compound, space group, case, method, result, experiment
BaLaBi(001), "I4/mmm, #139", -, r2SCAN+rVV10, specific surface energy 0.3 J/m^2, -
SrGa2Br6, "R3, #146", -, "a photodiode's simulation (drift-diffusion, with HSE06's gap and AMSET on r2SCAN's bands)", efficiency-bandwidth product 0.00 GHz; photodiode quantum efficiency (QE) at 355 nm 0.00 %, -
cementite (Fe3C), Pnma, -, r2SCAN meta-GGA, formation energy per atom 0.2 eV/atom, formation enthalpy = 25.1 kJ/mol (298 K)
La2CuGa, Amm2, -, r2SCAN meta-GGA, magnetic moment per atom 0.0 Bohr magnetons per atom, -
gallium antimonate(010), "P21/c, #14", -, r2SCAN meta-GGA, specific surface energy 1.3 J/m^2, -
Li3BN2, P42/mnm, -, HSE06 hybrid DFT, atomic volume 9 A^3/atom, volume = 9.45 Å³/atom (diffraction)
gallium orthovanadate, "Cmcm, #63", "temperature: 300, mass of: Ga, mass: 52.0", "Boltzmann equation in r2SCAN+U, with Ga's mass set to 52", "r2SCAN+U Boltzmann-transport lattice thermal conductivity κ_lat at 300 K, averaged over x, y and z, with the mass of one element artificially changed 13.64 W m⁻¹ K⁻¹; lattice thermal conductivity along the most conductive direction at 300 K from the Boltzmann transport equation (r2SCAN+U, atomic mass of one element changed) 16.71 W m⁻¹ K⁻¹; κ_lat along the lowest-conductivity axis (T = 300 K, BTE, r²SCAN+U, mass of one atomic species changed) 11.56 W m⁻¹ K⁻¹; κL,max/κL,min at 300 K with the mass of one element modified (r²SCAN+U, BTE) 1.44; average κL without isotope scattering at 300 K (r2SCAN+U BTE, one element's mass changed) 13.70 W m⁻¹ K⁻¹; mean fractional linewidth ⟨Γ/ω⟩ at T = 300 K from the phonon BTE (r2SCAN+U, one element assigned a different mass) 1.53 %", -
half-Heusler TiPtSn, -, start: r²SCAN, G0W0 from r2SCAN, lowest direct Eg^QP (G0W0 from r2SCAN) 1.73 eV; difference between the direct and fundamental band gaps (G0W0 from r2SCAN) 0.73 eV, -
Al2(CN2)3, "R-3c, #167", -, Boltzmann equation in the hybrid HSE06, "relative coherence contribution to the lattice thermal conductivity at 300 K (BTE, HSE06) 5.12 %; ratio of largest to smallest principal lattice thermal conductivity at 300 K from the phonon Boltzmann equation at the HSE06 level 1.51; lattice thermal conductivity along the least conductive direction at 300 K (BTE, HSE06) 11.45 W m⁻¹ K⁻¹; avg. phonon linewidth/frequency (300 K, BTE, HSE06) 1.21 %; average lattice thermal conductivity at 300 K from the Boltzmann transport equation (HSE06) 13.39 W m⁻¹ K⁻¹; isotropically averaged κph for 20 nm grains at 300 K at the HSE06 level 6.16 W m⁻¹ K⁻¹", -
MgHgO2, R-3m, (01-12) surface, r2SCAN meta-GGA, specific surface energy 0.3 J/m^2, -
La2MgIn8, "P4/mmm, #123", -, "Meep, on r2SCAN", photomask dense-line image contrast 93.5 %; best focus (BF) difference between two pitches on the photomask 18.0 nm, -
NaAgGa2O4, "P21, #4", -, r2SCAN meta-GGA, volumetric mass density 5.19 g cm⁻³; energy above the convex hull of competing phases 43 meV atom⁻¹; E_coh 4.32 eV/atom, -
Cs5Te3, "I4/m, #87", -, "r2SCAN, without spin-orbit coupling, over all directions", electron band mass 0.50 m_e, -
tellurium(IV) fluoride, "P212121, #19", -, HSE06+D3, atomic volume 16 A^3/atom, volume = 16.07 Å³/atom (diffraction)
AsSe2(20-3), "C2, #5", -, r2SCAN meta-GGA, specific surface energy 0.3 J/m^2, -
Sc6TeO12, "R-3, #148", -, HSE06 hybrid DFT, calculated energy band gap 5.6 eV, -
copper(II) gallate, "I41/amd, #141", -, r2SCAN+U, bulk modulus B 188 GPa, -
Tb4O4S3(013), "Amm2, #38", -, r2SCAN meta-GGA, specific surface energy 1.0 J/m^2, -
Hf2MoIr(331), "Fm-3m, #225", -, r2SCAN meta-GGA, specific surface energy 2.6 J/m^2, -
LaNiBN, "P4/nmm, #129", -, r2SCAN meta-GGA, bulk modulus B 158 GPa, -
LaCu6Si2, "P4/mmm, #123", -, "Meep, on r2SCAN", wire-grid PER at 365 nm 22.0 dB; transmission of the wire grid at 365 nm 65 %, -
stannite-type Cu2HgSnTe4(110), -, -, r2SCAN+rVV10, specific surface energy 0.5 J/m^2, -
Hf7ZrO16, I-4m2, -, r2SCAN+rVV10, magnetic moment per atom 0.0 Bohr magnetons per atom, -
TlSe-type thallium indium telluride, -, -, r2SCAN+rVV10, atomic volume 33 A^3/atom, volume = 32.28 Å³/atom (diffraction)